DFT results

We ran DD-r2SCANH on PZT 50/50 in P4/mmm, #123 and found that its absorption edge at α = 10 μm⁻¹ is 4.249 eV, its reflectivity at 589 nm is 18.89 %, its optical constant n at 589 nm is 2.538, its k at 589 nm is 0.000, its optical constant n at 193 nm is 2.464 and its k at 193 nm is 1.872. In the lab, PbZr0.5Ti0.5O3 (alloy, P4mm) shows a refractive index of 2.54 (film, ellipsometry at 633 nm).
When intermetallic Hf5Al4 in P63/mcm, #193 is calculated with HSE06, the volume per atom is 19.3 Å³ per atom.